First-principles data

## tetragonal MnFePtCo (P4mm)
GGA-PBEsol results
formation energy per atom: -0.04 eV/atom

## cubic Tl₂MgZnH₆ (Fm3̄m), +2.4% biaxial strain in the (110) plane, other dimensions held
HSEsol results
remark: doubtful: the step to a band edge, which was taken from another method's bands, may not hold here
computed smallest direct gap: 1.573 eV

## natisite-type Li₂TiGeO₅
GGA-PBEsol results
effective mass of electrons: 2.40 m_0

## monoclinic AlGa₂N₃ (Cc)
revPBE results
remark: doubtful: it includes the strain energy of another functional's geometry
formation energy per atom: -0.54 eV/atom

## rhombohedral AgVTe₂ (R3̄m), on the lattice of AgSbTe2
SCAN results
D(E) averaged from about 0.2 eV below to about 0.2 eV above EF: 0.779 states/eV per atom
Fermi-surface average of vF: 2.171 10⁵ m/s
spin polarization P close to the Fermi level: 70.19 %
largest on-site spin moment: 2.461 Bohr magnetons

## orthorhombic HfZrTi₂O₈ (Pmm2)
MACE-MPA-0 (machine-learned potential) results
formation energy per atom: -3.39 eV/atom

## In4P3As (Cm)
PET-OMat-S (machine-learned potential) results
lowest optical-branch frequency at the BZ center (negative for an imaginary mode): 47.76 1/cm

## monoclinic Sn₂S₃Te (C2)
B3PW91 results
computed smallest direct gap: 2.764 eV

## NaSr2SiI (P4mm), -1% uniaxial strain along [001]
HSE06 hybrid DFT results
computed smallest direct gap: 0.304 eV

## C40 CrSi2 (P6222), at 4.5 GPa
optB88-vdW results
remark: without LO-TO splitting
highest phonon wavenumber at q = 0 (without LO–TO splitting): 468 1/cm
experiment: CrSi2 (P6422) at ambient pressure: highest zone-centre phonon = 456 cm⁻¹ (single crystal, 295 K, circularly polarised Raman)

## rhombohedral Zr₃Si₃N₈ (R3)
GGA-PBE results
mean atomic volume: 12.0 Å³/atom

## rhombohedral LaNbC₂ (R3̄m)
PET-OMat-S (machine-learned potential) results
isotropic shear modulus μ (Hill approximation): 104.8 GPa
polycrystalline Young's modulus (Hill): 260.9 GPa
C11: 280.1 GPa
C12: 86.10 GPa
C13: 114.3 GPa
C33: 355.9 GPa

## tetragonal MgZnO₂ (P4̄m2), -2% biaxial strain in the (001) plane
rigid-ion Morse (force field) results
ΔE vs. the undeformed cell: 2.327 meV per atom
direction-averaged in-plane stress σip (positive for tension): -1.649 GPa

## hexagonal TaNbCo₆ (P6̄m2)
PET-OMat-S (machine-learned potential) results
mean atomic volume: 12.0 Å³/atom

## Hg2ZnS3 (P3m1), on the lattice of Cd2ZnS3
HSE06 hybrid DFT results
computed bandgap energy: 1.01 eV

## hexagonal SrAu₂ (P6/mmm), -1.5% biaxial strain in the (0001) plane, other dimensions held
r2SCAN meta-GGA results
remark: without LO-TO splitting
highest phonon wavenumber at q = 0 (without LO–TO splitting): 136 1/cm

## alpha-CsCl (Pm-3m), +0.5% biaxial strain in the (111) plane
PW91 results
mean atomic volume: 36.8 Å³/atom
experiment: unstrained CsCl (Pm-3m): volume = 34.84 Å³/atom (diffraction)

## tetragonal Li₃Cr₂Zn₃ (P4mm), +1.5% biaxial strain in the (001) plane
DFT-LDA results
computed bandgap energy: 0.00 eV

## TaNb4P5 (R-3m), at 12 GPa
GGA-PBE results
D(E) averaged from about 0.2 eV below to about 0.2 eV above EF: 0.698 states/eV per atom

## tetragonal CdSnN₂ (P4̄m2)
GGA-PBE results
remark: doubtful
C44: 66.03 GPa
ν_VRH: 0.324
speed of sound (longitudinal, polycrystalline): 5.173 km s⁻¹
transverse elastic wave velocity in the polycrystal: 2.642 km s⁻¹
Debye temperature from elastic wave velocities: 349.1 K

## Pt4SiHf3 (Pm)
r2SCAN meta-GGA results
mean bond length between the Hf site and its 8 nearest neighbours: 2.859 Å

## trigonal W₂MoTaN₄ (P3m1), -3.6% uniaxial strain along [1-100], other dimensions held
GGA-PBEsol results
average nearest-neighbour interatomic distance: 2.128 Å
shortest Ta–neighbor distance in the first coordination shell: 2.202 Å
largest Ta–ligand distance in the first coordination shell: 2.239 Å

## tetragonal SrCaSn₂O₆ (P4/mmm)
DFT-LDA results
computed smallest direct gap: 0.804 eV

## rhombohedral AgSbSSe (R3m)
r2SCAN meta-GGA results
formation energy per atom: -0.12 eV/atom

## HfTiO4 (P21/c)
GGA-PBEsol results
computed smallest direct gap: 2.150 eV

## tetragonal Ni₃In₄ (I4/mmm)
DFT-LDA results
D(E) averaged from about 0.2 eV below to about 0.2 eV above EF: 0.473 states/eV per atom

## CoIr2NiSi4 (Pm), at 4 GPa
GGA-PBE results
mean atomic volume: 13.1 Å³/atom

## orthorhombic Ag₃CuS₂ (Ibam)
PBE+D3(BJ) results
orientationally averaged effective hole mass (harmonic average): 1.044 m_0

## monoclinic GaSc₂BN₄ (Pm)
GGA-PBEsol results
computed smallest direct gap: 1.809 eV

## orthorhombic Hf₃ZrO₈ (Amm2), -0.8% uniaxial strain along [010]
GGA-PBEsol results
effective mass of electrons: 0.85 m_0

## cubic Au₂PdAg (F4̄3m)
GGA-PBEsol results
formation energy per atom: -0.05 eV/atom

## rhombohedral Sb (R3̄m), -2.25% biaxial strain in the (10-10) plane
GGA-PBEsol results
remark: doubtful: the k-mesh, or the interpolation on it, may be too coarse
D(E) averaged from about 0.2 eV below to about 0.2 eV above EF: 0.110 states/eV per atom